crystal  space group  system  experiment  functional  result
PbInIr2  P4/mmm, no. 123  at the lattice parameters of Ir2InGa  -  r2SCAN meta-GGA  density of states within about 0.2 eV of the Fermi energy 0.290 states/eV per atom
AlGa2Hf  I4/mmm, no. 139  -  -  r2SCAN meta-GGA  density of states within about 0.2 eV of the Fermi energy 0.267 states/eV per atom; average Fermi velocity 7.644 10⁵ m/s; direction-averaged Drude plasma frequency 5.291 eV; Drude ħω_p (ab-plane component) 5.366 eV; c-axis Drude plasma frequency 5.140 eV; ρ × λ (directional average) 15.16 10⁻¹⁶ Ω m²
Sn7C  Pmm2, no. 25  +1.5% uniaxial deformation along [001]  -  r2SCAN meta-GGA  density of states within about 0.2 eV of the Fermi energy 0.157 states/eV per atom; energy relative to the unstrained structure 1.127 meV per atom; longitudinal stress in uniaxial tension (+) or compression (−) 0.789 GPa
Sr3Fe2O5  Immm  at 6 GPa  Sr3Fe2O5 (Immm) at ambient pressure: ordered moment = 2.76 μB (for Fe, 1.4 K, neutron powder diffraction)  r2SCAN meta-GGA  density of states within about 0.2 eV of the Fermi energy 0.225 states/eV per atom; spin polarization around the Fermi energy -69.98 %; largest on-site spin moment 3.202 μ_B
Sc2GeC  R3m, no. 160  -  -  r2SCAN+SOC  density of states within about 0.2 eV of the Fermi energy 0.222 states/eV per atom; average Fermi velocity 7.245 10⁵ m/s
AlRu3Mo4  P4/mmm, no. 123  at the lattice parameters of Ta4Ru3Al  -  r2SCAN meta-GGA  density of states within about 0.2 eV of the Fermi energy 0.943 states/eV per atom
ZrTiMo2N4  Pmmm  -  -  MVS  density of states within about 0.2 eV of the Fermi energy 0.579 states/eV per atom
Ni2Al3  Immm, no. 71  biaxial ε∥ = +2%, (100) plane  -  BEEF-vdW  density of states within about 0.2 eV of the Fermi energy 0.450 states/eV per atom; energy relative to the unstrained structure 7.564 meV per atom; mean in-plane normal stress in the tension-positive convention 4.349 GPa
V2Ti2C3N  Cmmm, no. 65  -  -  HSE12s  density of states within about 0.2 eV of the Fermi energy 0.306 states/eV per atom
Zn2PSe4  I-42m  -  -  DFT (PBEsol)  density of states within about 0.2 eV of the Fermi energy 0.376 states/eV per atom
AlB4P5  R3m, no. 160  -  -  r2SCAN meta-GGA  density of states within about 0.2 eV of the Fermi energy 0.057 states/eV per atom
Mo4N3  I4/mmm, no. 139  at the lattice parameters of Nb4N3  -  r2SCAN+SOC  density of states within about 0.2 eV of the Fermi energy 1.000 states/eV per atom
ordered In0.5Ga0.5Te  P4/mmm, no. 123  at 6 GPa  -  DFT (PBEsol)  density of states within about 0.2 eV of the Fermi energy 0.411 states/eV per atom; direction-averaged Drude plasma frequency 6.650 eV; Drude ħω_p (ab-plane component) 6.564 eV; c-axis Drude plasma frequency 6.820 eV; ρ × λ (directional average) 12.03 10⁻¹⁶ Ω m²; basal-plane resistivity scaling figure of merit (ρ0λ) 12.21 10⁻¹⁶ Ω m²
IrTaTi2  P42/mmc, no. 131  -  -  WC  density of states within about 0.2 eV of the Fermi energy 1.057 states/eV per atom
TiHfSi  P4/nmm, no. 129  +1.6% uniaxial deformation along [110]  -  HSE06 hybrid DFT  density of states within about 0.2 eV of the Fermi energy 0.583 states/eV per atom; energy relative to the unstrained structure 2.592 meV per atom; longitudinal stress in uniaxial tension (+) or compression (−) 3.152 GPa
WNb2Si2  P4/mbm  -  -  HISS  density of states within about 0.2 eV of the Fermi energy 0.391 states/eV per atom